Crystal, Symmetry, Functional, Result, measured
cadmium manganese chromium oxide Cd₂Mn₃CrO₈, "R3̄, rhombohedral", r²SCAN, mass density 5.78 g cm⁻³; energy above the convex hull of competing phases 13 meV/atom; cohesive energy of the solid 4.64 eV atom⁻¹, -
lead gadolinium oxide PbGd₂O₂, "I4/mmm, tetragonal", r²SCAN, ΔHf -2.72 eV atom⁻¹, -
cubic strontium titanate, -, r2SCAN+U, shear modulus 122 GPa; Young modulus 301 GPa, "shear modulus 116.8 GPa, Young's modulus 285 GPa"
ordered Cs₀.₅Na₁.₅ThF₆, "P3̄, trigonal", r²SCAN, mass density 5.45 g cm⁻³; energy above the convex hull of competing phases 6 meV/atom; cohesive energy of the solid 5.31 eV atom⁻¹, -